Simulation summary

monoclinic AlLaTeSe [Pm]
functional: HSE
lattice parameter along the a axis: 4.369 Å
cell length b: 12.90 Å
unit-cell parameter c: 6.127 Å
density ρ: 5.718 g/cm^3
average nearest-neighbor distance: 2.732 Å
conventional-cell β: 110.0 deg

rhombohedral Al3GaInP5 [R3m], +2.4% biaxial strain in the (0001) plane
functional: r²SCAN
lattice parameter along the a axis: 4.018 Å
unit-cell parameter c: 47.66 Å
density ρ: 3.143 g/cm^3
average nearest-neighbor distance: 2.388 Å
min. P–1NN distance: 2.352 Å
maximum distance from P to its first-shell neighbors: 2.552 Å

Ni2Ag2Cu3Al3 [Cm], at 3 GPa
functional: r²SCAN
lattice parameter along the a axis: 12.43 Å
cell length b: 3.872 Å
unit-cell parameter c: 6.007 Å
density ρ: 7.427 g/cm^3
average nearest-neighbor distance: 2.416 Å
min. Cu–1NN distance: 2.324 Å

AsS [C2/c], at 1.5 GPa
functional: rev-vdW-DF2
lattice parameter along the a axis: 9.791 Å
cell length b: 8.533 Å
unit-cell parameter c: 9.007 Å
density ρ: 3.891 g/cm^3
average nearest-neighbor distance: 2.276 Å
min. As–1NN distance: 2.272 Å
experimental value: AsS (beta (high-temperature polymorph), monoclinic C2/c): a = 9.962, b = 9.313, c = 8.871 Å (single crystal, single-crystal X-ray diffraction, on the paper's own axes); AsS (monoclinic) at ambient pressure: density = 3.5 g/cm³ (298 K)

Ni6Cu5Al [Immm]
functional: r²SCAN
lattice parameter along the a axis: 3.590 Å
cell length b: 6.866 Å
unit-cell parameter c: 10.73 Å
density ρ: 8.754 g/cm^3
average nearest-neighbor distance: 2.468 Å
min. Ni–1NN distance: 2.460 Å

rhombohedral Cr6V7 [R-3m], +1.5% biaxial strain in the (0001) plane
functional: r²SCAN
lattice parameter along the a axis: 4.762 Å
unit-cell parameter c: 25.45 Å
density ρ: 6.664 g/cm^3
average nearest-neighbor distance: 2.422 Å
min. V–1NN distance: 2.275 Å
maximum distance from V to its first-shell neighbors: 2.991 Å

tetragonal LaNaK2F6 [I4/m], -1.5% biaxial strain in the (001) plane
functional: HSE
lattice parameter along the a axis: 6.205 Å
unit-cell parameter c: 9.244 Å
density ρ: 3.305 g/cm^3
average nearest-neighbor distance: 2.390 Å
min. K–1NN distance: 2.765 Å
maximum distance from K to its first-shell neighbors: 2.765 Å

monoclinic SbO2IF8 [P21/c], at 4 GPa
functional: r2SCAN+D3(BJ)
lattice parameter along the a axis: 5.203 Å
cell length b: 9.407 Å
unit-cell parameter c: 11.81 Å
density ρ: 5.045 g/cm^3
average nearest-neighbor distance: 1.834 Å
min. F–1NN distance: 1.819 Å
experimental value: SbO2IF8 (P21/c): a = 5.72, b = 9.96, c = 12.56 Å (single crystal, single-crystal X-ray diffraction, on the paper's own axes)

trigonal B2PAs [P3m1], +2.4% biaxial strain in the (0001) plane
functional: GGA-PBEsol
lattice parameter along the a axis: 3.351 Å
unit-cell parameter c: 5.409 Å
density ρ: 4.026 g/cm^3
average nearest-neighbor distance: 2.010 Å
min. B–1NN distance: 1.972 Å
maximum distance from B to its first-shell neighbors: 2.095 Å

Mg8Cu5AuGe2 [C2/m], at 2 GPa
functional: r²SCAN
lattice parameter along the a axis: 14.94 Å
cell length b: 4.445 Å
unit-cell parameter c: 7.721 Å
density ρ: 5.610 g/cm^3
average nearest-neighbor distance: 2.687 Å
min. Au–1NN distance: 2.734 Å

orthorhombic BiLa2Te [Fddd]
functional: r²SCAN
lattice parameter along the a axis: 9.296 Å
cell length b: 9.305 Å
unit-cell parameter c: 13.17 Å
density ρ: 7.163 g/cm^3
average nearest-neighbor distance: 3.281 Å

Ti5Mo2 [I4/mmm]
functional: r²SCAN
lattice parameter along the a axis: 3.109 Å
unit-cell parameter c: 24.22 Å
density ρ: 6.120 g/cm^3
average nearest-neighbor distance: 2.770 Å

orthorhombic ordered In0.4Ga0.6P [Imm2], +0.8% biaxial strain in the (100) plane
functional: HSE
lattice parameter along the a axis: 3.962 Å
cell length b: 20.16 Å
unit-cell parameter c: 5.674 Å
density ρ: 4.352 g/cm^3
average nearest-neighbor distance: 2.411 Å
min. Ga–1NN distance: 2.375 Å

monoclinic TiSi3O8 [P2/m], +0.5% biaxial strain in the (001) plane
functional: r²SCAN
lattice parameter along the a axis: 4.307 Å
cell length b: 2.746 Å
unit-cell parameter c: 8.609 Å
density ρ: 4.243 g/cm^3
average nearest-neighbor distance: 1.801 Å
min. O–1NN distance: 1.776 Å

trigonal Ga2Sb4N3P3 [P3m1]
functional: rVV10
lattice parameter along the a axis: 3.721 Å
unit-cell parameter c: 21.27 Å
density ρ: 4.959 g/cm^3
average nearest-neighbor distance: 2.348 Å

rhombohedral WCl6 (tungsten(VI) chloride) [R-3], at 1.5 GPa
functional: HSE06+D3
lattice parameter along the a axis: 6.013 Å
unit-cell parameter c: 16.48 Å
density ρ: 3.829 g/cm^3
average nearest-neighbor distance: 2.274 Å
min. Cl–1NN distance: 2.274 Å
maximum distance from Cl to its first-shell neighbors: 2.274 Å
experimental value: WCl6 (rhombohedral, R-3) at ambient pressure: density = 3.52 g/cm³ (298 K); WCl6 (α, R-3) at ambient pressure: a = 6.088, c = 16.68 Å